vanadium digermanide (VGe₂) (P6₂22), +2.4% equibiaxial strain in (112̄0) by DFT-PBEsol -> V/N 14.8 Å3/atom
TaNbC2 (P-6m2) by DFT-PBEsol -> V/N 11.0 Å3/atom
S7 Sn3 Ta1 Te1 (P3m1) by r2SCAN+D3(BJ) -> V/N 22.6 Å3/atom
B2 TiAu (Pm3̄m), under 2.5 GPa by MS0 -> V/N 16.8 Å3/atom; vs experiment: TiAu (Pm-3m) at ambient pressure: volume = 17.23 Å³/atom (diffraction)